Calculated properties

Ga$_{2}$AsCl (Pmn2$_{1}$, #31), (100) surface, t$_{film}$ = 6.0 Å
functional: GGA-PBEsol
calculated energy gap: 0.68 eV

Ge$_{2}$Bi$_{2}$Te$_{5}$ (Cm, #8)
functional: HSE
calculated energy gap: 0.44 eV

Li$_{2}$KAgF$_{4}$ (I$\bar{4}$, #82)
functional: LDA
calculated energy gap: 2.40 eV

NaAgSc$_{2}$Se$_{4}$ (P4/mmm, #123)
functional: LDA
calculated energy gap: 0.00 eV

2H-molybdenum(IV) telluride (P6$_{3}$/mmc, #194), two-dimensional (2D) nanosheet, 1-layer-thick film
functional: HSE06@PBE
calculated energy gap: 1.66 eV
measured: MoTe2 (P63/mmc): optical gap = 1.07 eV (film, 2 layers, room-temperature photoluminescence)

W$_{3}$S$_{5}$Se (Cm, #8)
functional: HSE06@PBE
calculated energy gap: 1.51 eV

ordered In$_{0.75}$Ga$_{0.25}$P (Cm, #8), (010) surface, t$_{film}$ = 10.2 Å
functional: HSE
calculated energy gap: 1.73 eV
measured: In0.75Ga0.25P (P63mc): band gap = 1.6 eV (nanostructure, 10 K, photoluminescence assigned to band-to-band emission)

Al4SbAs2P (P-42m)
functional: HSE06@PBE
calculated energy gap: 1.26 eV

discandium trisulfide (C2/m, #12), (010) surface, t$_{film}$ = 16.4 Å
functional: GGA-PBEsol
calculated energy gap: 1.00 eV
measured: bulk Sc2S3 (Fddd): band gap = 2.8 eV

Ta$_{2}$NbC$_{3}$ (P$\bar{6}$2m, #189)
functional: GGA-PBEsol
calculated energy gap: 0.00 eV

plumbous bromide (Pnma, #62), two-dimensional (2D) nanosheet, 2-layer-thick film
functional: HSE06@PBE
calculated energy gap: 3.48 eV

Al$_{2}$AsBi (P3m1, #156), (11$\bar{2}$0) surface, t$_{film}$ = 4.2 Å
functional: HSE
calculated energy gap: 2.17 eV

Al2PSb (R3m), (11-20) surface, 8.3 Å film
functional: HSE06@PBE
calculated energy gap: 1.52 eV

Ru$_{2}$Al$_{3}$, (001)-oriented slab, ~14 Å thick, outermost Al replaced by Ge
functional: revPBE
calculated energy gap: 0.00 eV

CuPt-ordered Al$_{0.5}$Ga$_{0.5}$As
functional: HSE06@PBE
calculated energy gap: 1.56 eV

hexagonal rhenium diboride
functional: r2SCAN+D3(BJ)-ATM
calculated energy gap: 0.00 eV